Compound & Symmetry & System & Theory & Remark & Result & experiment \\
\hline
baddeleyite-type NbON & P21/c & - & HSE & - & calculated Eg 2.82 eV & NbON (P21/c): optical gap 2.1 eV (at an unstated temperature, on a film) \\
cubic SnBi3 & Im-3m, no. 229 & - & r²SCAN+rVV10, from the Fermi surface & - & average plasma frequency 8.22 eV & - \\
orthorhombic Ho2Al & Pnma, no. 62 & (013) surface & r²SCAN & - & work function 3.62 eV & - \\
tetragonal Co3RuGa4 & I4/mmm, no. 139 & - & GGA-PBEsol & - & formation energy from the elements -0.33 eV/atom & - \\
Ni4(SeO3)2ClF3 & Pc & - & r²SCAN & - & bulk modulus 84 GPa & - \\
orthorhombic CaGe & Cmcm, no. 63 & - & GGA-PBEsol & - & net magnetization 0.00 Bohr magnetons per atom & - \\
tetragonal Sr3RhH4O & P4/mmm, no. 123 & - & r²SCAN+rVV10 & - & ρ_calc 4.93 g/cm³; cohesive energy 3.69 eV/atom; N(EF) 0.055 per eV per atom & - \\
tetragonal LiAlO2 & P-4m2, no. 115 & temperature: 300, grain: 20 & r²SCAN & - & lattice contribution to the c-axis thermal conductivity at 300 K from Boltzmann transport theory at the r2SCAN level 31.36 W/(m K) & LiAlO2 (P41212): thermal conductivity 13.5 W/(m K) (300 K, experimental value quoted from Ortiz et al.) \\
monoclinic NaV2Te4 & C2/m, no. 12 & (20-1) surface & GGA-PBEsol & - & work function 4.90 eV & - \\
cubic La3Cu3P4 & I-43d, no. 220 & (211) surface & GGA-PBEsol & may be polar & E_surf 0.92 J/m² & - \\
monoclinic ThHfZr2TeS11 & Pm, no. 6 & - & r²SCAN+rVV10 & - & ρ_calc 4.92 g/cm³; cohesive energy 5.26 eV/atom & - \\
Gd4MgRu & F-43m & - & Meep, on r²SCAN & - & wire-grid polarizer extinction ratio at 193 nm 10.6 dB; wire-grid transmission for the passed polarisation at 193 nm 24 % & - \\
orthorhombic TaMoO4 & Cmmm, no. 65 & - & r²SCAN+U & - & shear modulus G 87 GPa; Young's modulus E 231 GPa & - \\
monoclinic Zn(N3)2 & C2, no. 5 & - & HSE & - & net magnetization 0.00 Bohr magnetons per atom & - \\
monoclinic Mg2Ga2(CN2)5 & C2/m, no. 12 & - & r²SCANh & - & εs 12.6 & - \\
Y3InTe6 & Cmc21 & temperature: 900, bands: hse06, carriers: holes, doping: 19 & strained cells' stresses (r²SCAN+rVV10) & - & longitudinal elastic modulus (AMSET input) 73 GPa & - \\